DFT results

When KLaRu2O6 (space group I-42m) is calculated with r²SCAN, the formation energy is -2.0 eV per atom. We ran MACE-MPA-0 (machine-learned potential) on hessite (Ag$_2$Te) (-4.5% biaxial strain in the (010) plane) and found that its energy relative to the unstrained cell is 26.91 meV/atom and its mean in-plane stress, positive in tension is -4.256 GPa. We ran PET-MAD-S 1.6 (machine-learned potential) on HfTiSi2O8 (space group Pm) (-3% biaxial strain in the (001) plane) and found that its volume is 9 Å³ per atom. We ran HSE03 on BiSbTe3 (space group R3m) (+3% shear strain between [11-20] and [1-100]) and found that its calculated band gap is 0.2 eV. We ran CHGNet 0.3.0 (machine-learned potential) on TaNbSiGe (space group Pmm2) (at 6 GPa) (remark: doubtful: it relaxed to a cell whose proportions differ from the given one's by over 8%) and found that its volume is 16 Å³ per atom. We ran RPBE on Al$_2$InN$_3$ (space group I4/mmm) and found that its calculated smallest direct gap is 2.849 eV. We ran CHGNet 0.3.0 (machine-learned potential) on body-centered cubic V and found that its volume is 13 Å³ per atom. In experiments on it, the volume is 13.89 Å³/atom (diffraction). We ran WC on ZnSiN$_2$ (space group R-3m) and found that its hole mass (harmonic mean over directions) is 0.672 m_e. We ran revPBE on NaLiCr2F8 (space group Immm) (+1.6% biaxial strain in the (100) plane) (remark: doubtful: it includes the strain energy of another functional's geometry) and found that its energy relative to the unstrained cell is -3.831 meV/atom. When SiSn (space group R-3m) is calculated with optB88-vdW, the calculated band gap is 0.0 eV. When HfSi$_2$O$_6$ (space group C222) (at 2 GPa) is calculated with CHGNet 0.3.0 (machine-learned potential), the volume is 17 Å³ per atom. We ran GW (G0W0@PBE) on Pb$_2$ZrTiO$_6$ (space group P4mm) and found that its calculated band gap is 3.6 eV. We ran GGA-PBEsol on Fe$_2$InO$_4$ (space group R-3m) (spins alternating (10-10) planes) and found that its density is 5.928 g/cm³ and its mean distance to the nearest neighbour is 1.966 Å. We ran GGA-PBEsol on Ga$_3$N$_2$Sb (space group I-4m2) and found that its density is 6.133 g/cm³, its mean distance to the nearest neighbour is 2.131 Å, its lattice constant a is 3.148 Å, its lattice constant c is 19.61 Å and its mean distance from the N site to its 4 nearest neighbours is 1.954 Å. We ran PBE+D3(BJ)-ATM+SOC on GaAl2P3 (space group P3m1) and found that its calculated smallest direct gap is 2.111 eV. When Ge5SiN8 (space group R-3m) is calculated with vdW-DF-cx, the formation energy is -0.3 eV per atom. We ran PET-MAD-S 1.6 (machine-learned potential) on CuAsN2 (space group I-42d) and found that its lowest optical phonon at the zone centre (negative if imaginary) is 107.2 cm⁻¹. When Pb$_2$Se$_2$VO$_8$Cl (space group P2$_1$) (at 4 GPa) is calculated with HSE, the calculated smallest direct gap is 2.213 eV. We ran GGA-PBE on YSeH (space group P-6m2) (+0.5% biaxial strain in the (0001) plane) and found that its volume is 17 Å³ per atom. When SrCaHf2O6 (space group I-42m) (-3.6% biaxial strain in the (001) plane, other dimensions held) is calculated with DFT-LDA, the mean electron effective mass is 1.07 electron masses. When Cu$_2$FeSnS$_4$ (space group Fmm2) (+1% uniaxial strain along [100]) is calculated with MACE-MPA-0 (machine-learned potential), the volume is 20 Å³ per atom. Experimentally, unstrained Cu2FeSnS4 (P-42m) has a volume of 19.84 Å³/atom (diffraction). We ran MACE-MPA-0 (machine-learned potential) on ZrGeO$_4$ (space group P-4m2) and found that its lowest optical phonon at the zone centre (negative if imaginary) is -68.99 cm⁻¹. When ScGe2SbTe5 (space group P3m1) (-2.4% biaxial strain in the (0001) plane) is calculated with rev-vdW-DF2, the calculated band gap is 0.3 eV. When BiSb$_3$SeTe$_5$ (space group Cm) (+2.4% biaxial strain in the (010) plane, other dimensions held) is calculated with PBE+D3(BJ), the energy relative to the unstrained cell is 9.001 meV/atom and the mean in-plane stress, positive in tension is 1.753 GPa. We ran GGA-PBE on Tl2As2SnS6 (space group P-3) and found that its mean electron effective mass is 0.51 electron masses. We ran GGA-PBEsol on Na$_2$SiO$_3$ (space group Cmc2$_1$) (-1.2% biaxial strain in the (010) plane) and found that its longest distance from Si to its first shell of neighbours is 1.690 Å and its strain normal to the (010) plane is 0.991 %. We ran GGA-PBEsol on RbMg4ScAs4 (space group P2/m) (+2% biaxial strain in the (001) plane) and found that its volume is 24 Å³ per atom. When Y$_2$InGaO$_6$ (space group P-6m2) is calculated with PET-OMat-S (machine-learned potential), the volume is 14 Å³ per atom. We ran SCAN on CsPbI$_2$Br perovskite (space group P4/mmm) and found that its hole mass (harmonic mean over directions) is 0.147 m_e. We ran SCAN on VNbO$_4$ (space group I-4m2) and found that its net magnetic moment is 0.3 μB per atom. When Ga$_4$PN$_2$Sb (space group I-42m) is calculated with r²SCAN, the volume is 17 Å³ per atom. We ran DFT-LDA on Fe$_3$NiO$_4$ (space group Pmmm) (+2% biaxial strain in the (001) plane, other dimensions held) (remark: doubtful) and found that its net magnetic moment is 1.7 μB per atom.